Calculated properties

At the r²SCAN level, BiInGa2O6 (space group R-3, No. 148) (R-3 configuration, 0% heteroatomic pairs) (remark: doubtful: it includes the strain energy of another functional's geometry) shows a ΔE relative to the R3 configuration of -30.24 meV per atom.
According to r²SCAN, MgAl2CGe (space group P3m1, No. 156) has an E_f of 0.08 eV per atom.
At the r²SCAN level, sulvanite Cu3NbSe4 (remark: without LO-TO splitting) shows a highest-frequency Γ mode without LO–TO splitting of 316 cm-1.
At the r²SCAN level, ordered Cs0.5K0.5 (space group Pm-3m, No. 221) (remark: without LO-TO splitting) shows a highest-frequency Γ mode without LO–TO splitting of 54 cm-1.
According to LDA, Y6ScInN8 (space group R-3m, No. 166) (-3% (10-10) biaxial strain) has a theoretical Eg^dir of 0.568 eV.
According to HSE06@PBE, WMoSeTe3 (space group P3m1, No. 156) (remark: doubtful: the step to a band edge, which was taken from another method's bands, may not hold here) has a theoretical band gap of 1.05 eV.
According to PBEsol, ordered KCl0.5Br0.5 (space group R-3m, No. 166) has an E_f of -1.91 eV per atom.
According to PBEsol, AlPt3 (space group Pm-3m) (on the lattice of MnPt3) has a DOS within ~0.2 eV of EF of 0.655 states/eV per atom, an avg. Fermi velocity vF of 3.858 10⁵ m/s, a Voigt–Reuss–Hill shear modulus of 108.1 GPa, a Young's modulus E in the Hill approximation of 284.1 GPa, a stiffness matrix element C11 of 362.7 GPa and a stiffness matrix element C12 of 200.7 GPa.
According to PBEsol, ordered Sn0.75Si0.25O2 (space group C2/m, No. 12) (+0.5% (001) biaxial strain) has a harmonic average of the effective mass of holes over crystal directions of 1.469 m_e, a strain energy per atom of 0.442 meV per atom and a mean in-plane stress (negative in compression) of 1.512 GPa.
According to HSE06, YAgTi2O6 (space group Pmn21, No. 31) has a theoretical band gap of 2.91 eV.
At the WC level, LiCaP (space group P-62m, No. 189) shows a theoretical band gap of 1.32 eV.
At the LAK level, WMnB8 (space group P2/m) (remark: doubtful: it includes the strain energy of another functional's geometry) shows an E_f of -0.05 eV per atom.
Measurements on unstrained SiC (F-43m) find a volume of 10.35 Å³/atom (diffraction). At the RPBE level, zinc-blende SiC (+3% (111) biaxial strain) shows an atomic volume of 11.2 Å3/atom.
At the PBEsol level, Mg2TiO4 (space group Fd-3m, No. 227) (at 10 GPa) shows a theoretical band gap of 4.66 eV.
At the PBEsol level, scheelite SrWO4 (uniaxial strain ∥ [001]: +1.2%) shows a theoretical Eg^dir of 4.356 eV.
According to PBE, BaSnP2O8 (space group C2/m) (+2.4% uniaxial strain along [001], other dimensions held) (remark: doubtful) has a harmonic average of the effective mass of holes over crystal directions of 2.468 m_e.